Ti<sub>3</sub>WC<sub>4</sub> (#166), boron on the carbon site (next to 6 Ti), 6.25% B doping by DFT-PBE -> lattice constant a 3.071 Å, lattice constant c 30.25 Å, mean distance from the doped site to its 6 nearest neighbours 2.201 Å, change in volume per atom 0.657 %
BaZrO<sub>3</sub> (BZO) (#140), nitrogen on the oxygen site (site 1 of 2), 1 of 18 replaced by DFT-PBEsol -> lattice constant a 5.917 Å, lattice constant c 8.454 Å, mean distance from the doped site to its 2 nearest neighbours 2.158 Å, change in volume per atom 0.619 %
InLi<sub>3</sub> (#225), manganese on the lithium site (next to 8 Li), 1 of 24 replaced by DFT-PBEsol -> lattice constant a 6.537 Å, mean distance from the doped site to its 8 nearest neighbours 2.841 Å, change in volume per atom -2.305 %
Si<sub>3</sub>Ge<sub>3</sub>N<sub>8</sub> (#9), oxygen on the nitrogen site (site 4 of 8), 1 of 16 replaced by DFT-PBEsol -> lattice constant a 7.939 Å, lattice constant b 14.21 Å, lattice constant c 5.753 Å, mean distance from the doped site to its 3 nearest neighbours 1.906 Å, change in volume per atom 1.384 %
Ga<sub>2</sub>In<sub>2</sub>Se<sub>3</sub>Te (#156) by PBE+D3(BJ) -> lattice constant a 3.970 Å, lattice constant c 16.43 Å
HfC (hafnium monocarbide) (#186), boron on the carbon site (site 2 of 2), 1 of 16 replaced by DFT-PBE -> lattice constant a 3.824 Å, lattice constant c 9.498 Å, mean distance from the doped site to its 4 nearest neighbours 2.286 Å, change in volume per atom -4.409 %
β-silicon nitride, carbon on the nitrogen site (site 2 of 2), 6.25% C doping by DFT-PBEsol -> lattice constant a 7.666 Å, lattice constant c 2.929 Å, mean distance from the doped site to its 3 nearest neighbours 1.803 Å, change in volume per atom 1.309 %
beta-gold monoselenide (#12), chlorine on the selenium site, 1 of 18 replaced by PBE+D3(BJ) -> lattice constant a 7.715 Å, lattice constant b 3.736 Å, lattice constant c 6.537 Å, mean distance from the doped site to its 3 nearest neighbours 2.504 Å, change in volume per atom 0.238 %
Pb<sub>4</sub>S<sub>2</sub>SeTe (#160), at a (0001) biaxial strain of -2% by DFT-PBE -> lattice constant a 4.293 Å, lattice constant c 43.77 Å
vacancy-ordered double perovskite Cs2PbCl6 (Fm-3m) by DFT-PBE -> lattice constant a 10.84 Å, density 3.573 g/cm³, mean distance to the nearest neighbour 2.858 Å, shortest distance between two atoms 2.579 Å; vs experiment: a = 10.42 Å (K2PtCl6 type)
SnO<sub>2</sub> (stannic oxide) (#137) by DFT-r2SCAN -> lattice constant a 3.549 Å, lattice constant c 5.429 Å, density 7.318 g/cm³, mean distance to the nearest neighbour 2.018 Å, mean distance from Sn to its 4 nearest neighbours 2.018 Å; vs experiment: SnO2 (cassiterite, P42/mnm): density 7 g/cm³ (synthetic)
TiHfMg<sub>4</sub>O<sub>8</sub> (#17) by DFT-r2SCAN -> lattice constant a 6.042 Å, lattice constant b 6.073 Å, lattice constant c 8.500 Å
Zn<sub>2</sub>CdSe<sub>3</sub> (#186), magnesium on the zinc site (site 1 of 2), 1 of 12 replaced by DFT-PBEsol -> lattice constant a 4.085 Å, lattice constant c 20.27 Å, mean distance from the doped site to its 4 nearest neighbours 2.571 Å, change in volume per atom 0.914 %
pyrochlore La2Ti2O7 (Fd-3m), V substituting for Ti, 1 in 8 by DFT-r2SCAN -> lattice constant a 10.42 Å, mean distance from the doped site to its 6 nearest neighbours 1.970 Å, change in volume per atom -0.312 %
GaAlN2 (Pmc21) by DFT-PBEsol -> lattice constant a 3.150 Å, lattice constant b 5.443 Å, lattice constant c 5.100 Å
Pt2Pd4GeSi2 (Amm2), Zn substituting for Pt (4-fold site), 1 in 8 by DFT-PBE -> lattice constant a 3.439 Å, lattice constant b 11.60 Å, lattice constant c 6.744 Å, mean distance from the doped site to its 4 nearest neighbours 2.619 Å, change in volume per atom -0.575 %
InSi<sub>19</sub>C<sub>20</sub> (#160) by DFT-PBE -> lattice constant a 6.230 Å, lattice constant c 38.41 Å
Cd<sub>6</sub>S<sub>5</sub>Se (#156) by DFT-PBEsol -> lattice constant a 4.156 Å, lattice constant c 20.35 Å
GaInCdSe<sub>4</sub> (#82) by DFT-PBE -> lattice constant a 5.859 Å, lattice constant c 11.57 Å
ullmannite (nickel antimony sulfide), lead on the antimony site, 12.5% Pb doping by DFT-r2SCAN -> lattice constant a 5.938 Å, mean distance from the doped site to its 4 nearest neighbours 2.654 Å, change in volume per atom 0.435 %
cubic antiperovskite Ca<sub>3</sub>NBi, tin on the bismuth site, 25% Sn doping by DFT-PBEsol -> lattice constant a 4.850 Å, mean distance from the doped site to its 12 nearest neighbours 3.409 Å, change in volume per atom -0.209 %
MgCdZnTe3 (P3m1) by DFT-PBE -> lattice constant a 4.544 Å, lattice constant c 11.20 Å
In<sub>2</sub>Sc<sub>2</sub>YN<sub>5</sub> (#160) by DFT-r2SCAN -> lattice constant a 3.310 Å, lattice constant c 39.75 Å
V3Al (Pm-3n) by DFT-PBE -> lattice constant a 4.817 Å; vs experiment: a = 4.83 Å (X-ray powder diffraction)